{"formula": "SiSe2", "case": "sheet", "xc": "HSEsol", "calculated band gap [eV]": 1.1}
{"formula": "Ag3SCl", "sg": "R3, rhombohedral", "xc": "vdW-DF-cx", "energy of formation [eV/atom]": -0.2}
{"formula": "RhPt", "sg": "R-3m", "case": "+0.8% biaxial strain in the (0001) plane", "xc": "DFT-PBEsol", "lowest optical phonon at the zone centre (negative if imaginary) [cm⁻¹]": 128.1}
{"formula": "Ru2MoGe2Si4", "sg": "Cm", "xc": "DFT-PBE", "density of states within about 0.2 eV of the Fermi level [states/eV per atom]": 0.362}
{"formula": "half-Heusler titanium nickel tin", "sg": "F-43m, cubic", "case": "+2.25% biaxial strain in the (001) plane", "xc": "SCAN", "energy relative to the unstrained cell [meV/atom]": 14.66, "mean in-plane stress, positive in tension [GPa]": 5.830}
{"formula": "Mn", "sg": "Im-3m", "xc": "DFT-PBEsol", "remark": "not the ground state", "density of states within about 0.2 eV of the Fermi level [states/eV per atom]": 1.958, "mean Fermi velocity [10⁵ m/s]": 2.766, "spin polarisation near the Fermi level [%]": 48.71, "shear modulus (Hill average) [GPa]": 62.64, "Young's modulus (Hill average) [GPa]": 174.1, "elastic constant C11 [GPa]": 281.0, "measured": "Mn (I-43m): Young's modulus = 200 GPa (293 K); Mn (α, I-43m): shear modulus = 79.5 GPa"}
{"formula": "SrV3O6", "sg": "R3m, rhombohedral", "xc": "PBE+U", "net moment [μB/atom]": 0.5}
{"formula": "Mg5In2", "sg": "C2/m, monoclinic", "case": "+2% biaxial strain in the (100) plane", "xc": "DFT-PBEsol", "longest distance from Mg to its first shell of neighbours [Å]": 3.871, "strain normal to the (100) plane [%]": -1.813}
{"formula": "HfReS2Se2", "case": "nanosheet, on the lattice of MoReS2Se2", "xc": "DFT-r2SCAN", "density of states within about 0.2 eV of the Fermi level [states/eV per atom]": 0.392}
{"formula": "MgZnO2", "sg": "R3m, rhombohedral", "case": "+1% biaxial strain in the (0001) plane", "xc": "DFT-PBE", "energy relative to the unstrained cell [meV/atom]": 1.707, "mean in-plane stress, positive in tension [GPa]": 2.402}
{"formula": "PbTiTe3", "case": "nanosheet", "xc": "HSEsol", "remark": "doubtful: this k-mesh is coarse for a metal", "work function [eV]": 5.2}
{"formula": "Ba2SrIrO6", "sg": "Fm-3m, cubic", "xc": "DFT-PBEsol", "remark": "not the ground state", "volume [Å³/atom]": 15, "measured": "Ba2SrIrO6 (R-3m): volume = 15.63 Å³/atom (298 K, diffraction)"}
{"formula": "GaAlAs2", "sg": "Cm, monoclinic", "case": "Cm order", "xc": "PBE+D3(BJ)", "remark": "doubtful: it includes the strain energy of another functional's geometry", "energy relative to the P1 order [meV/atom]": -0.858}
{"formula": "Mo3NiC3", "sg": "Cmcm, orthorhombic", "xc": "DFT-PBE", "net moment [μB/atom]": 0.0}
{"formula": "MnPtCo2Ni4", "sg": "Pmm2, orthorhombic", "case": "on the lattice of MnFeCo2Ni4", "xc": "DFT-PBEsol", "remark": "doubtful", "net moment [μB/atom]": 0.8}
{"formula": "rock-salt strontium selenide", "sg": "Fm-3m, cubic", "case": "at 4 GPa", "xc": "SCAN", "volume [Å³/atom]": 29, "measured": "SrSe (Fm-3m) at ambient pressure: volume = 30.23 Å³/atom (diffraction)"}